DFT results

Y2HfZrO7 in #8 by DFT-r2SCAN (remark: doubtful) → harmonic average of the effective mass of holes over crystal directions 2.173 m0
half-Heusler YPdBi in #216, uniaxially strained by +3% along [110] by PET-MAD-S 1.6 (machine-learned potential) → volume 25 Å3/atom
GeSe, 2D slab, strained +0.75% along both in-plane axes by PET-OMat-S (machine-learned potential) → strain energy E_s 0.721 meV atom⁻¹, mean in-plane 2D stress (positive = tensile) 0.348 N/m
GaSbSe2Te, 2D slab, strained +1.5% along both in-plane axes by DFT-PBEsol (remark: doubtful) → CBM depth below vacuum 5.3 eV
Y3Fe3Ge2Si in #194 by DFT-PBE → maximum site-projected spin moment 1.990 μB
W2MoSi6 in #12, uniaxially strained by +1.2% along [001] by DFT-PBE → first-shell W bond distance (max.) 2.637 angstrom, mean transverse strain ε_trans -0.224 %
InAlO3 in #160 by DFT-r2SCAN (remark: doubtful) → harmonic average of the effective mass of holes over crystal directions 1.545 m0
VMo3N4 in #164, +1% equibiaxial strain in (0001) by PET-OMat-S (machine-learned potential) → strain energy E_s 4.101 meV atom⁻¹, average in-plane stress (tensile positive) 6.597 GPa
WMo3N4 in #186 by PET-MAD-S 1.6 (machine-learned potential) → volume 10 Å3/atom
WMoS4 in #187, (0001) plane strained biaxially by +4.5%, remaining dimensions unchanged by DFT-HSE06 → calculated VBM–CBM gap 0.6 eV; vs experiment: unstrained WMoS4 (alloy, P63/mmc): band gap = 1.4 eV (photoluminescence at ambient conditions)
rocksalt LaS in #225, at 3 GPa by rSCAN → DOS near E_F (about ±0.2 eV) 0.449 states/eV per atom, average Fermi velocity 8.835 10⁵ m/s
GaAl7N8 in #156 by DFT-PBEsol → crystallographic density D_x 3.638 g/cm3, mean nearest-neighbour (NN) spacing 1.897 angstrom, unit cell dimension a 3.122 angstrom, lattice parameter c 20.05 angstrom, mean Ga-site bond distance (CN = 4) 1.932 angstrom
Ga2SeS, sheet by PBE+D3 (remark: doubtful) → E_vac − E_VBM 6.1 eV
EuEr2O4 in #62 by PBE+U → E_f -3.8 eV atom⁻¹
SnS in Pnma, -2.4% biaxial strain in the (010) plane by DFT-PBE → calculated smallest valence-to-conduction band gap at the same k-point 0.648 eV; vs experiment: unstrained SnS (orthorhombic puckered-layer (Pmcn), Pnma): smallest direct gap = 1.28 eV (300 K, polarized reflection/transmission)
LiMg6InO8 in #123, in the unit cell of LiMg6GaO8 by DFT-PBE (remark: doubtful) → harmonic average of the effective mass of holes over crystal directions 1.516 m0
TaNbV2O10 in Pm by revPBE → harmonic average of the effective mass of holes over crystal directions 3.924 m0
LaNi2Sn2 in #139, at 4 GPa by DFT (LDA) → volume 19 Å3/atom
A15 Nb3Ge by WC → calculated VBM–CBM gap 0.0 eV; vs experiment: band gap = 0 eV (a metal, no gap)
Al4PAsSb2 in #156, in the unit cell of Ga4PAsSb2 by DFT-PBEsol → calculated VBM–CBM gap 0.3 eV
chalcopyrite CuInTe2, (110) plane strained biaxially by +2.25%, remaining dimensions unchanged by PET-MAD-S 1.6 (machine-learned potential) → strain energy E_s 10.19 meV atom⁻¹, average in-plane stress (tensile positive) 2.254 GPa
Mo2N in R-3m by DFT-r2SCAN → E_f -0.3 eV atom⁻¹; vs experiment: Mo2N (I41/amd): formation enthalpy = -81.89 kJ/mol (powder, 298 K, combustion calorimetry)
CdCuCl4 in #82 by DFT-PBEsol (remark: doubtful) → effective mass of electrons 3.35 m0
ScAl3N4 in #25 by DFT-r2SCAN → lowest q = 0 optical phonon frequency ν_opt (minus sign if imaginary) 189.0 1/cm
MnFePt3Ni3 in #115, (001) plane strained biaxially by +3%, remaining dimensions unchanged by MACE-MPA-0 (machine-learned potential) → strain energy E_s 31.70 meV atom⁻¹, average in-plane stress (tensile positive) 11.72 GPa
L12 NbCo3 in Pm-3m, at 7.5 GPa by DFT-PBEsol → K_0 300 GPa
Zn2SeTe in #160, +2.4% equibiaxial strain in (0001) by DFT-PBEsol (remark: doubtful) → average in-plane stress (tensile positive) 2.498 GPa
Zn3In2S6 in #156, +2.4% equibiaxial strain in (0001) by PBE+D3(BJ) (remark: without LO-TO splitting) → highest-frequency Γ mode without LO–TO splitting 377 1/cm
In2O in #224 by LDA (VWN) → DOS near E_F (about ±0.2 eV) 0.523 states/eV per atom
LaNiC2 in Amm2 by WC → calculated VBM–CBM gap 0.0 eV; vs experiment: band gap = 0 eV (CeNiC2 type, a metal, no gap)
PtPdNi2Ge4 in #6, shear strain of +4.5% between the [100] and [010] directions by revTPSS → DOS near E_F (about ±0.2 eV) 0.347 states/eV per atom
SnGeSe2 in Pmn21, +1.6% biaxial strain in the (010) plane by SCAN → calculated VBM–CBM gap 0.8 eV